{"formula": "2H-WSSe", "sg": "P63mc", "case": "-2% biaxial strain in the (0001) plane", "xc": "GFN1-xTB (tight binding)", "remark": "doubtful", "directionally averaged hole effective mass (harmonic mean) [m_e]": 0.824}
{"formula": "niningerite (magnesium sulphide)", "case": "+5.4% shear, axes [001] and [110]", "xc": "GGA-PBE", "me* [m_e]": 0.35}
{"formula": "GeSe (germanium monoselenide)", "case": "atomically thin sheet", "xc": "GGA-PBE", "min. optical phonon freq. at Γ (imag. as negative) [cm-1]": 75.05}
{"formula": "SnBi2CaO6", "sg": "R-3, rhombohedral", "case": "under biaxial strain of -0.75% in the (0001) plane", "xc": "PBE+D3(BJ)", "me* [m_e]": 0.52}
{"formula": "CsKH6SnO6", "sg": "R3", "case": "+2% biaxial strain in the (0001) plane", "xc": "r²SCAN", "computed direct band gap [eV]": 4.328}
{"formula": "beta-dimolybdenum nitride", "case": "+1.5% [100] uniaxial strain", "xc": "GGA-PBEsol", "volume [Å³/atom]": 11.8, "measured": "unstrained Mo2N (I41/amd): volume 11.76 Å³/atom (diffraction)"}
{"formula": "Sc2CO", "sg": "P-6m2", "xc": "GGA-PBE", "E_f [eV/atom]": -1.79}
{"formula": "MnFe5Se6", "sg": "P-3m1", "xc": "MACE-MPA-0 (machine-learned potential)", "min. optical phonon freq. at Γ (imag. as negative) [cm-1]": 47.03}